How well do first-principles methods describe CuC3NH4I (P-1)?

### Volume
| source | value | notes |
|---|---|---|
| HSE06+D3 | 12.77 Å³/atom | calculated |
| r2SCAN+rVV10 | 12.31 Å³/atom | calculated |
| r2SCAN+D3(BJ) | 12.36 Å³/atom | calculated |
| rVV10 | 12.64 Å³/atom | calculated |
| PET-MAD-S 1.6+D3(BJ) (machine-learned potential) | 12.18 Å³/atom | calculated |
| experiment | 13.11 Å³/atom | 293 K, diffraction |